First-principles data

Calculations on Ti2Au (space group I4/mmm) with HSE06 yield a volume per atom of 16.9 Å3/atom.

In experiments on Ni3Sn (Pm-3m), the volume is 13.03 Å³/atom (diffraction). With HSE06, we obtain for Cu3Au-type Ni3Sn a volume per atom of 12.5 Å3/atom.

Calculations on anatase HfO2 (space group I41/amd) (at 12 GPa) with HSE06+BSE yield a lowest direct exciton binding energy of 0.551 eV.

Calculations on WNbC2 (space group Amm2) (on the lattice of WMoC2) with PBEsol+DMFT yield a largest persistent d-electron local moment in the paramagnet of 0.107 Bohr magnetons, a largest instantaneous d-shell moment m_inst of 1.656 Bohr magnetons and a quasiparticle mass enhancement factor m*/mb of 1.051.